PET-OMAD-S (machine-learned potential) predicts that tetragonal RhPtIrAl₃ (P4mm) has a bulk modulus B of 199 GPa.
DFT (PBEsol) predicts that rhombohedral Cu₂SnSb (R3m) has an intrinsic resistivity at 300 K of 15.3 micro-ohm cm.
r2SCAN meta-GGA predicts that tetragonal BaMgSiSn₂ (I4̄m2) has a volume of 28.7 Å^3/atom.
HSE06 hybrid DFT predicts that rhombohedral zinc monoselenide (ZnSe) (R3m) has a calculated band gap of 2.52 eV. Experimentally, ZnSe (F-43m) has a band gap of 2.8 eV (0 K).
MACE-MPA-0 (machine-learned potential) gives tetragonal Ba₂EuCaMg₂ (I4/mmm) (remark: not the ground state) a formation energy per atom of -0.02 eV per atom.
r2SCAN meta-GGA gives monoclinic Ta₄NbW (C2/m) (-0.8% biaxial strain in the (010) plane) (remark: without LO-TO splitting) a highest phonon wavenumber at q = 0 (without LO–TO splitting) of 213 cm-1.
r2SCAN+D3(BJ) gives rhombohedral PtTe (R3̄m) a volume of 22.8 Å^3/atom. Experiment gives it a volume of 22.65 Å³/atom (diffraction).
r2SCAN meta-GGA gives Cs3Na3P2 (R-3m) (remark: without LO-TO splitting) a highest phonon wavenumber at q = 0 (without LO–TO splitting) of 299 cm-1.
DFT (PBEsol) predicts that HfTa2V3C6 (P4/mmm) has a calculated band gap of 0.00 eV.
SevenNet-0 (machine-learned potential) predicts that trigonal SrMgAu₂Sn₂ (P3̄m1) has a lowest zone-centre optic mode frequency (negative when imaginary) of 32.88 cm-1.
DFT (PBEsol) predicts that orthorhombic B₅N₃As₂ (Imm2) has a formation energy per atom of -0.30 eV per atom.
RS-DDH gives orthorhombic KHg₂AlS₄ (I222) (at 0.5 GPa) a calculated band gap of 2.89 eV.
HSE06 hybrid DFT predicts that monoclinic Cd₂Zn₂Se₃Te (Pm) has a calculated smallest direct gap of 1.636 eV.
mBEEF gives cubic Ca₆Pb₂NF (Fm3̄m) a volume of 24.6 Å^3/atom.
PET-OMAD-S (machine-learned potential) gives orthorhombic HfAg (Pmma) a volume of 18.8 Å^3/atom.
r2SCAN meta-GGA predicts that ZnBeSe2 (I-42d) has a max. Γ phonon freq. (computed cell) of 512.4 cm-1.